Calculated properties

| formula | space group | system | theory | result | lab value |
|---|---|---|---|---|---|
| LiTaOF4 | I-4 | - | DFT (r2SCAN) | energy of formation -3.38 eV per atom | - |
| MgCl2·2H2O | C2/m | - | r²SCAN+rVV10 | net moment 0.00 μB per atom | - |
| Zr2NbCN2 | P3m1 | wavelength: 800, thickness: 10 | DFT (PBEsol) | redness a* -4; yellowness b* 53; chroma C* 53; share of sunlight that a flat surface absorbs 28 %; transmittance of daylight through a film 10 nm thick 63 %; width of the hyperbolic range of photon energy 0.00 eV | - |
| K2Ti2O5·2H2O | C2/m | - | hybrid DFT (HSE06) | computed band gap 5.08 eV | - |
| Ca2Hg | Pnma | - | DFT (r2SCAN) | share of sunlight that a flat surface absorbs 34 %; plasmonic quality −ε1/ε2 at 555 nm 0.87; reflectance at 555 nm 67 %; transmittance of daylight through a film 10 nm thick 41 %; contrast of the reflectance between polarisations at 555 nm 2 points | - |
| digallium trisulfide (Ga2S3) | Cm | - | DFT (r2SCAN) | volume 22.0 Å³ per atom | Ga2S3 (Cc): volume 21.34 Å³/atom (294 K, diffraction) |
| BaMgNH | R3m | - | DFT (r2SCAN) | density 4.28 g/cm³; energy above competing phases 173 meV/atom; cohesive energy 3.32 eV/atom | - |
| gallium(II) oxide (GaO) | Pnnm | - | r²SCAN+rVV10 with independent particles and HSE06's gap, at 589 nm | birefringence at 589 nm, if that lies below the direct gap 0.240; refractive index at 589 nm, if that lies below the direct gap 2.06 | - |
| LuTaCN | P4/nmm | - | a sum over the Fermi surface (r²SCAN on LDA's structure, without spin-orbit coupling) | resistivity times mean free path, along the worst axis 57.0 10⁻¹⁶ Ω m²; spin polarisation of the current, negative for the minority spin 0.0 % | - |
| NaZnP | Pnma | - | r²SCAN, averaged at 300 K | mean hole mass 0.77 mₑ | - |
| La2ZnSb4 | P-4m2 | - | DFT (PBE) | density 6.80 g/cm³; energy above competing phases -44 meV/atom; cohesive energy 3.71 eV/atom; states at Fermi level 0.39 per eV per atom | - |
| hafnon (hafnium(IV) silicate) | - | - | DFT (r2SCAN) | electronic permittivity 3.70; lowest optical vibration at Γ 144 cm⁻¹; highest vibration at Γ, with the longitudinal shift 1110 cm⁻¹ | HfSiO4 (phase not stated): electronic permittivity 3.8 |
| Ta7Ga | Im-3m | - | isotropic Eliashberg theory in PBEsol | superconducting temperature by isotropic Eliashberg theory 5.4 K | - |
| KHfS2 | R-3m | - | r²SCAN+rVV10 | volume 21.6 Å³ per atom | - |
| CaSi(BO3)2 | R-3 | - | DFT (r2SCAN) | volume 9.4 Å³ per atom | - |
| SrZrN2 | P6_3/mmc | - | r²SCAN, of the electrons alone, at long wavelengths | birefringence 0.050; refractive index 2.953 | - |